Simulation summary

With PBEsol, we obtain for Zn2SeTe [P3m1] a V/N of 25 Å3/atom.
With PBE, we obtain for LiYAlSi2 [Imm2] a V/N of 19 Å3/atom.
Measurements on Ag2SO4 (Fddd) find a volume of 13.40 Å³/atom (diffraction). Calculations on orthorhombic Ag2SO4 [Fddd] with MACE-MPA-0 (machine-learned potential) yield a V/N of 15 Å3/atom.
With SevenNet-0 (machine-learned potential), we obtain for Ru9Hg3B2C [P-3m1, #164] (remark: doubtful: it relaxed to a cell whose proportions differ from the given one's by over 8%) a V/N of 14 Å3/atom.
Calculations on Mo4SOSe3Te3 [Pm, #6] with rev-vdW-DF2 yield a V/N of 21 Å3/atom.
When Sc (Fm-3m) is measured, the volume is 23.41 Å³/atom (diffraction). With PBE, we obtain for Sc [Fm-3m, #225] a V/N of 25 Å3/atom.
With r2SCAN, we obtain for YLuB4C4 [P4/m, #83] a V/N of 10 Å3/atom.
With PBE+U, we obtain for BaSrTi2O6 [Fm-3m, #225] a V/N of 13 Å3/atom.
Experimentally, SrZn2Sb2 (P-3m1) has a volume of 27.06 Å³/atom (diffraction). With PBEsol, we obtain for SrZn2Sb2 [P-3m1, #164] a V/N of 26 Å3/atom.
With MACE-MPA-0 (machine-learned potential), we obtain for Ni3Sn2Sb2 [C2/m, #12] a V/N of 19 Å3/atom.
Calculations on HfGe2SiO8 [P2/m] with r2SCAN yield a V/N of 10 Å3/atom.
With PBE, we obtain for ScGaO3 [R3c, #161] a V/N of 11 Å3/atom.